Simulation summary

GGA-PBE gives the (100) facet of InGaAlSb3 (Imm2) (8.9 Å thin film) a calculated minimum direct band gap of 0.665 eV.
revPBE+D3 gives the (11-20) surface of MgZnSe2 (P3m1) (4.1 Å film) a calculated minimum direct band gap of 3.034 eV.
PBE0@PBE gives the (010) facet of ordered Si0.5Ge0.5 (Ama2) (film thickness: 5.5 Å, termination: H) a calculated minimum direct band gap of 3.328 eV.
rev-vdW-DF2 gives a sheet of BiSbSeTe2 (C2/m) (2 layers) a calculated minimum direct band gap of 0.519 eV.
GGA-PBEsol gives GeSc2Te4 (I-4m2) (remark: doubtful: the gap is so narrow that the bands may be crossed or inverted) a calculated minimum direct band gap of 0.040 eV.
HSE06@PBE predicts that the (100) facet of Cd3SeS2 (Imm2) (4.2 Å thin film) has a calculated minimum direct band gap of 2.924 eV.
GGA-PBE predicts that the (100) surface of In4GaP2As3 (Imm2) (8.5 Å film) has a calculated minimum direct band gap of 0.894 eV.
In the lab, Mg0.5Zn0.5O (alloy, P63mc) shows a band gap of 4.5 eV (film). HSE06@PBE gives the (110) facet of ordered Mg0.5Zn0.5O (P4/mmm) (10.5 Å thin film) a calculated minimum direct band gap of 4.535 eV.
As measured, CsCl (Pm-3m) has a band gap of 8.4 eV (approximate, exciton absorption not clearly separated, optical absorption). HSE06 hybrid DFT predicts that rock-salt CsCl has a calculated minimum direct band gap of 6.377 eV.
In the lab, Na3Bi (6-layer polytype, P63/mmc) shows a band gap of 0.07 eV (film, 4 layers, 4.5 K, scanning tunnelling spectroscopy). HSEsol gives the (0001) facet of hexagonal Na3Bi (P63/mmc) (9.6 Å thin film) a calculated minimum direct band gap of 0.549 eV.
PBE+D3(BJ) gives the (001) surface of InAlO3 (C2/m) (11.7 Å film) a calculated minimum direct band gap of 0.925 eV.
Experiment gives bulk ZnO (P63mc) a band gap of 3.2 eV (300 K). DFT-LDA predicts that the (100) facet of ZnO (P42/mnm) (5.5 Å thin film) has a calculated minimum direct band gap of 1.770 eV.
HSEsol predicts that the (110) surface of ScAlN2 (P4/mmm) (6.4 Å film) has a calculated minimum direct band gap of 2.345 eV.
GGA-PBE predicts that the (11-20) facet of ordered InAs0.75Sb0.25 (P3m1) (4.4 Å thin film) has a calculated minimum direct band gap of 1.680 eV.
DFT-LDA predicts that CdTiCl6 (C2) has a calculated minimum direct band gap of 1.813 eV.
HSE06@PBE predicts that ordered Cd0.2Zn0.8S0.2Te0.8 (Imm2) has a calculated minimum direct band gap of 1.697 eV.
HSE06 hybrid DFT predicts that the (11-20) facet of Na3Cl2Br (P-6m2) (6.0 Å thin film) has a calculated minimum direct band gap of 5.151 eV.
PBE0@PBE gives the (11-20) surface of InGaAlN3 (P3m1) (9.9 Å film) a calculated minimum direct band gap of 2.607 eV.
MS2 gives the (110) facet of antifluorite Li2Se (4.3 Å thin film) a calculated minimum direct band gap of 3.666 eV.
In the lab, In0.5Ga0.5N (alloy, wurtzite, P63mc) shows a band gap of 1.75 eV (film, 295 K, optical absorption). HSE06@PBE gives the (11-20) surface of InGaN2 (R3m) (10.1 Å film) a calculated minimum direct band gap of 1.554 eV.
DFT-LDA predicts that BiSbTe3 (P21/m) (remark: doubtful: the gap is so narrow that the bands may be crossed or inverted) has a calculated minimum direct band gap of 0.069 eV.
In the lab, W0.5Mo0.5Se2 (alloy, P63/mmc) shows a smallest direct gap of 1.56 eV (optical absorption at room temperature). HSE06@PBE predicts that ordered W0.5Mo0.5Se2 (Pmmn) has a calculated minimum direct band gap of 1.586 eV.
HSEsol predicts that Pb4SnS5 (I4/mmm) has a calculated minimum direct band gap of 0.413 eV.
GGA-PBEsol predicts that the (110) facet of Cs2PtH6 (Fm-3m) (12.5 Å thin film) has a calculated minimum direct band gap of 3.748 eV.
HSE03 predicts that the (11-20) facet of InB3P2Sb2 (R3m) (9.3 Å thin film) has a calculated minimum direct band gap of 1.046 eV.
HSE06@PBE gives a (10-10)-oriented film of CdO (approx. thickness 12 Å, Mg instead of the outermost Cd) a calculated minimum direct band gap of 1.575 eV.
When bulk MoSe2 (P63/mmc) is measured, the smallest direct gap is 1.57 eV (300 K, A exciton transition energy, exciton binding not added). HSE06@PBE gives a two-dimensional structure of 3R-MoSe2 (1-layer) a calculated minimum direct band gap of 2.184 eV.
rVV10 predicts that ScGe2SbS5 (P3m1) has a calculated minimum direct band gap of 0.888 eV.
GLLB-SC predicts that the (10-10) facet of GaSc2N3 (P-3m1) (8.2 Å thin film) has a calculated minimum direct band gap of 2.371 eV.
GGA-PBEsol gives a two-dimensional structure of ordered Sn0.5Ge0.5Se0.75Te0.25 (Pm) (1-layer) a calculated minimum direct band gap of 0.674 eV.
r2SCAN meta-GGA predicts that the (010) surface of Ga2Al3P5 (Cm) (5.8 Å film) has a calculated minimum direct band gap of 0.920 eV.
GGA-PBE gives RbTlSnF6 (P3m1) a calculated minimum direct band gap of 4.996 eV.